{"formula": "intermetallic Mg₅Y", "sg": "R32, rhombohedral", "case": "neutral vacant Mg site (VMg) (next to 9 Mg and 3 Y), 24-atom simulation cell, Mg-rich chemical potentials", "xc": "LAK", "remark": "doubtful: it includes the strain energy of another functional's geometry", "E_f [eV]": 1.13}
{"formula": "(100) InB₄Sb₅ surface", "sg": "Imm2, orthorhombic", "case": "t_film = 7.5 Å", "xc": "DFT (PBEsol)", "surface energy [J/m^2]": 0.85}
{"formula": "Ta₂O₅ (tantalum oxide)", "sg": "Pmmn, orthorhombic", "case": "Al atom occupying a Ta lattice site (AlTa), 6.25% Al substitution", "xc": "EV93", "remark": "doubtful: the moment doesn't fit the electron count, so bands are partly filled on this k-mesh", "total spin moment per cell [μB]": 1.139, "max. atomic spin moment ms [μB]": 0.760}
{"formula": "BaPtGe₃ (barium platinum germanide)", "sg": "I4mm, tetragonal", "xc": "DFT (PBEsol)", "volume [Å^3/atom]": 21.1, "observed": "volume 21.31 Å³/atom (293 K, diffraction)"}
{"formula": "Mg3ZnPt6Si2", "sg": "R3m", "xc": "DFT (PBEsol)", "theoretical density [g/cm^3]": 12.02, "nearest-neighbor distance averaged over all atoms [Å]": 2.545, "a [Å]": 5.400, "c lattice constant [Å]": 22.41, "Mg–neighbour distance averaged over the 16 closest atoms [Å]": 3.047, "Zn–neighbour distance averaged over the 16 closest atoms [Å]": 3.035}
{"formula": "YInBi2", "sg": "P4/mmm", "case": "(110) surface, 5.9 Å film", "xc": "DFT-LDA", "remark": "doubtful: it includes the strain energy of another functional's geometry", "surface energy [J/m^2]": 0.59}
{"formula": "GdPd₂Si₃ (gadolinium palladium silicide)", "sg": "P6/mmm, hexagonal", "xc": "SOGGA", "computed bandgap energy [eV]": 0.00}
{"formula": "(11-20) MgCdSSe surface", "sg": "P3m1, trigonal", "case": "t_film = 8.3 Å", "xc": "hybrid DFT (HSE06)", "surface energy [J/m^2]": 0.40}
{"formula": "LaFe₃Ge₂ (lanthanum iron germanide)", "sg": "P6₃/mmc, hexagonal", "case": "neutral N interstitial (Nᵢ), pure-element reservoirs, 36-atom supercell", "xc": "hybrid DFT (HSE06)", "remark": "doubtful: it includes the strain energy of another functional's geometry", "E_f [eV]": 0.27}
{"formula": "ScOBr", "case": "Lu atom occupying a Sc lattice site (LuSc) in a sheet, substituted fraction x = 1/8", "xc": "HSEsol", "remark": "doubtful", "EA [eV]": 3.28}
{"formula": "TlMo₂O₂Cl₇", "sg": "P-1, triclinic", "case": "neutral interstitial Mo (Moᵢ), pure-element reservoirs, 24-atom supercell", "xc": "DFT (r2SCAN)", "remark": "doubtful: it includes the strain energy of another functional's geometry", "E_f [eV]": 1.19}
{"formula": "intermetallic Ti₄Ru₅Al", "sg": "P4/mmm, tetragonal", "xc": "HSE12s", "density of electronic states g(E) within roughly 0.4 eV on either side of the Fermi level [states/eV per atom]": 0.198, "VRH shear modulus G [GPa]": 134.8, "Hill-averaged Young's modulus [GPa]": 342.5, "single-crystal elastic constant C11 [GPa]": 491.1, "single-crystal elastic constant C12 [GPa]": 130.1, "single-crystal elastic constant C13 [GPa]": 128.3}
{"formula": "intermetallic SrCu₂Al₃", "sg": "Cmcm, orthorhombic", "case": "neutral vacant Al site (VAl) (7-fold site), pure-element reservoirs, 24-atom supercell", "xc": "optPBE-vdW", "remark": "doubtful: it includes the strain energy of another functional's geometry", "E_f [eV]": 1.52}
{"formula": "intermetallic Ru₄RhAl₅", "sg": "P4/mmm, tetragonal", "case": "Fe atom occupying a Ru lattice site (FeRu) (site 1 of 2), substituted fraction x = 1/16", "xc": "DFT (r2SCAN)", "energy of substitution [eV]": 0.82}
{"formula": "intermetallic HfPdAgAl", "sg": "F-43m, cubic", "case": "Ge atom occupying an Al lattice site (GeAl), substituted fraction x = 1/8", "xc": "DFT (r2SCAN)", "a [Å]": 6.468, "⟨dNN⟩ (dopant site, 8-fold coordination) [Å]": 2.877, "lattice volume change on a per-atom basis [%]": 0.102}
{"formula": "Ga₈N₅P₃", "sg": "P3m1, trigonal", "case": "C atom occupying a N lattice site (CN) (site 1 of 5), substituted fraction x = 1/15", "xc": "PET-OMat-S (machine-learned potential)", "energy of substitution [eV]": 1.94}
{"formula": "Ga₂TeSe", "sg": "C2/m, monoclinic", "case": "free-standing 2D crystal, thickness of 2 layers", "xc": "HSE06+D3(BJ)", "E_vac − E_VBM [eV]": 5.62}
{"formula": "Zr3Pt2PdZn3", "sg": "P31m", "case": "neutral N interstitial, 27-atom cell", "xc": "DFT (r2SCAN)", "max. displacement of host atoms [Å]": 0.380}
{"formula": "Fe₂Zr₃Si₄ (iron zirconium silicide)", "sg": "C2/m, monoclinic", "case": "Ti atom occupying a Zr lattice site (TiZr) (13-fold site), substituted fraction x = 1/9", "xc": "MACE-MPA-0 (machine-learned potential)", "energy of substitution [eV]": 0.34}
{"formula": "(110) Sc₅CN₄ surface", "sg": "I4/m, tetragonal", "case": "t_film = 10.1 Å", "xc": "hybrid DFT (HSE06)", "computed bandgap energy [eV]": 0.00}
{"formula": "BaCaZn", "sg": "C2/m", "case": "(010) surface, 4.4 Å film", "xc": "DFT (PBEsol)", "surface energy [J/m^2]": 0.51}
{"formula": "Pd2InF8", "sg": "C2/m", "case": "O substituting for F (site 3 of 3), 1 in 24", "xc": "DFT (r2SCAN)", "a [Å]": 9.125, "b lattice parameter [Å]": 6.804, "c lattice constant [Å]": 4.888, "⟨dNN⟩ (dopant site, 2-fold coordination) [Å]": 1.962, "lattice volume change on a per-atom basis [%]": 0.478}
{"formula": "Co6AgIrAl8", "sg": "Pm-3m", "xc": "DFT (PBEsol)", "theoretical density [g/cm^3]": 7.415, "nearest-neighbor distance averaged over all atoms [Å]": 2.496, "a [Å]": 5.796, "Ag–neighbour distance averaged over the 8 closest atoms [Å]": 2.537, "Ir–neighbour distance averaged over the 8 closest atoms [Å]": 2.483}
{"formula": "(100) intermetallic Nb₂Au surface", "sg": "P4/nmm, tetragonal", "case": "t_film = 10.1 Å", "xc": "hybrid DFT (HSE06)", "computed bandgap energy [eV]": 0.00}
{"formula": "intermetallic Ca₂Rh₃Ni", "sg": "R-3m, rhombohedral", "case": "Pt atom occupying a Ni lattice site (PtNi), substituted fraction x = 1/4", "xc": "hybrid DFT (HSE06)", "density of electronic states g(E) within roughly 0.4 eV on either side of the Fermi level [states/eV per atom]": 0.533}
{"formula": "Ga₃AlAs₄ (gallium aluminum arsenide)", "sg": "Pmm2, orthorhombic", "case": "neutral Al-on-As antisite (AlAs) (next to 2 Al and 2 Ga), simulation box of 32 atoms", "xc": "LAK", "remark": "doubtful: the moment doesn't fit the electron count, so bands are partly filled on this k-mesh", "total spin moment per cell [μB]": 0.889, "max. atomic spin moment ms [μB]": 0.085}
{"formula": "VSb2Se4", "sg": "C2/m", "xc": "r2SCAN+rVV10", "max. atomic spin moment ms [μB]": 2.631}
{"formula": "intermetallic RhCoCuAl₃", "sg": "Amm2, orthorhombic", "xc": "PBEsol+DMFT", "largest screened d-shell local moment in the paramagnetic phase [μB]": 0.304, "largest unscreened (instantaneous) d-shell local moment [μB]": 1.343, "mass enhancement m*/m": 1.347}
{"formula": "(010) MgSbSe₂I surface", "sg": "C2/m, monoclinic", "case": "t_film = 8.1 Å", "xc": "DFT (r2SCAN)", "surface energy [J/m^2]": 0.33}
{"formula": "Ca2Rh6B", "sg": "Fm-3m", "case": "neutral B vacancy, 36-atom cell", "xc": "DFT (PBEsol)", "density of electronic states g(E) within roughly 0.4 eV on either side of the Fermi level [states/eV per atom]": 0.866}
{"formula": "intermetallic AgIn₂", "sg": "Fm-3m, cubic", "case": "neutral vacant In site (VIn), 24-atom simulation cell, In-rich chemical potentials", "xc": "PET-OMAD-S (machine-learned potential)", "E_f [eV]": 1.12}
{"formula": "Na₂AgSbBr₆", "sg": "R3, rhombohedral", "case": "S atom occupying a Br lattice site (SBr) (site 1 of 2), substituted fraction x = 1/24", "xc": "MACE-MPA-0 (machine-learned potential)", "energy of substitution [eV]": 1.27}